Computed values

The (110) surface of InGa in Pm-3m (10.0 Å film) was studied in DFT (PBE), where its work function φ equals 3.81 eV.
Within AM05, S substituting for P in tetragonal BaIr2P2 in I4/mmm, #139 (1-in-10 replacement) (remark: doubtful: it includes the strain energy of another functional's geometry) is found to have a substitution energy E_sub of 1.07 eV.
The (11-20) surface of PbSnSeTe in R3m (6.7 Å film) was studied in DFT-LDA, where its calculated electronic band gap equals 0.51 eV.
trigonal CoCu in P-3m1, #164 was studied in DFT (PBEsol), where its average volume per atom equals 10.9 Å³/atom.
Within SCAN, a sheet of AlBN2 is found to have an E_vac − E_VBM of 5.53 eV.
the trigonal ordered Mg0.5Zn0.5O(11-20) surface in P3m1, #156 (6.5 Å thick film) was studied in DFT (PBE), where its calculated electronic band gap equals 2.27 eV. In the lab, Mg0.5Zn0.5O (alloy, P63mc) shows a band gap of 4.5 eV (film).
A (110)-oriented surface of cubic CuTe (cupric telluride) in Fm-3m, #225 (7.6 Å thick film) was studied in DFT (PBEsol), where its work function φ equals 4.80 eV.
Within DFT (PBEsol), a neutral Al vacancy in AlIn3P2As2 in Pm (32-atom cell) is found to have an average displacement of first-nearest-neighbor atoms away from the defect site of -0.192 Å and a maximum displacement of a host atom from its unrelaxed position of 0.390 Å.
Within MACE-MPA-0 (machine-learned potential), rhombohedral CoFe in R-3m, #166 is found to have a ΔEf of 0.05 eV atom⁻¹.
Co4Pd in Immm was studied in DFT (PBE), where its calculated electronic band gap equals 0.00 eV.
A neutral vacancy on the La sublattice in trigonal KZnLaH6 in P3m1, #156 (relative to the pure elements, supercell of 54 atoms) was studied in DFT (PBEsol), where its energy of formation equals 6.03 eV.
monoclinic IrSe2 (iridium(IV) selenide) in C2/m, #12 was studied in DFT (PBEsol), where its average volume per atom equals 19.0 Å³/atom. Experimentally, IrSe2 (Pnma) has a volume of 19.35 Å³/atom (diffraction).
The (11-20) surface of MnNiSeTe in P3m1 (5.8 Å film) was studied in r2SCAN meta-GGA (remark: doubtful), where its average DOS within approximately ±0.2 eV of the Fermi level equals 0.560 states/eV per atom, its spin polarization around the Fermi energy equals 16.07 % and its largest on-site spin moment equals 3.881 μ_B.
Within DFT-LDA, the rhombohedral ordered Cd0.4Zn0.6S0.6Se0.4(11-20) surface in R3m, #160 (8.0 Å thick film) is found to have an E_vac − E_CBM of 4.16 eV.
Ru substituting for Ir in Ir2Zn11 in I-43m (1 in 4) was studied in LAK (remark: doubtful), where its average DOS within approximately ±0.4 eV of the Fermi level equals 0.359 states/eV per atom.
the hcp elemental ruthenium(0001) surface (8.5 Å thick film) was studied in DFT (PBEsol), where its average DOS within approximately ±0.2 eV of the Fermi level equals 1.200 states/eV per atom.
Within PET-MAD-S 1.6+D3(BJ) (machine-learned potential), a neutral Al-on-Ga antisite (site 1 of 3) in InGa3Al2N6 in P3m1 (36-atom cell, from the pure elements) is found to have an energy of formation of -1.88 eV.
A neutral vacancy on the O sublattice in 2H delafossite GaCuO2 (relative to the pure elements, supercell of 32 atoms) was studied in DFT (PBE), where its energy of formation equals 4.36 eV.
A neutral S antisite on the Se site (site 2 of 3) in trigonal ZrPtSSe3 in P3m1, #156 (supercell of 24 atoms) was studied in SCAN, where its average DOS within approximately ±0.4 eV of the Fermi level equals 0.095 states/eV per atom.
Within HSE06 hybrid DFT, a sheet of GaS is found to have an E_vac − E_CBM of 3.45 eV.
tetragonal SrHfO3 (strontium hafnium oxide) in P4/mbm, #127 was studied in DFT (PBE), where its average volume per atom equals 13.9 Å³/atom.
Within DFT (PBEsol), La substituting for Ba in rock-salt barium monosulfide in Fm-3m, #225 (dopant: La, 6.25%) (remark: doubtful) is found to have a cell spin magnetic moment of 0.169 μ_B and a largest on-site spin moment of 0.012 μ_B.
the hexagonal CoAg(11-20) surface in P-6m2, #187 (6.8 Å thick film) was studied in DFT-LDA, where its magnetic moment equals 0.86 μB/atom.
cubic Cu7AuAg4Sn4 in P-43m, #215 was studied in r2SCAN meta-GGA, where its average DOS within approximately ±0.4 eV of the Fermi level equals 0.215 states/eV per atom.
Within DFT-LDA, an atomically thin sheet of rhombohedral SnBiSbTe4 in R3m, #160 (N = 2 layers) (remark: doubtful) is found to have an E_vac − E_VBM of 5.05 eV.
Within DFT (PBEsol), the orthorhombic Ga2NAs(100) surface in Pmn21, #31 (7.1 Å thick film) is found to have an E_vac − E_CBM of 4.02 eV.
the trigonal In2AlP2As(11-20) surface in P3m1, #156 (8.3 Å thick film) was studied in rev-vdW-DF2, where its E_vac − E_CBM equals 4.19 eV.
Within SevenNet-l3i5 (machine-learned potential), orthorhombic CdHgZnTe3 in Imm2, #44 is found to have an arithmetic mean of the Voigt and Reuss shear moduli of 14.07 GPa, a Hill-averaged Young's modulus of 37.46 GPa, a νH of 0.331, an isotropic aggregate VP of 3.006 km s⁻¹, a transverse acoustic velocity vT in polycrystalline form of 1.511 km s⁻¹ and a θD from elastic constants of 155.4 K.
As substituting for Ge (site 3 of 3) in trigonal ordered Ge0.25Si0.75 in P3, #143 (1-in-9 replacement) was studied in revPBE, where its substitution energy E_sub equals 0.42 eV.
the trigonal HfZr2S6(10-10) surface in P-3m1, #164 (8.1 Å thick film) was studied in DFT (PBEsol), where its E_vac − E_CBM equals 5.52 eV.
Within DFT (PBEsol), a neutral vacancy on the Se sublattice in orthorhombic ordered Cd0.5Hg0.5Se0.5Te0.5 in Pmm2, #25 (relative to the pure elements, supercell of 32 atoms) is found to have an energy of formation of 2.14 eV.
A (010)-oriented surface of příbramite (copper antimony diselenide) (6.1 Å thick film) was studied in r2SCAN meta-GGA, where its E_vac − E_CBM equals 4.22 eV. As measured, CuSbSe2 (Pnma) has an electron affinity of 3.84 eV (hydrazine solution-processed film, from valence band edge plus gap).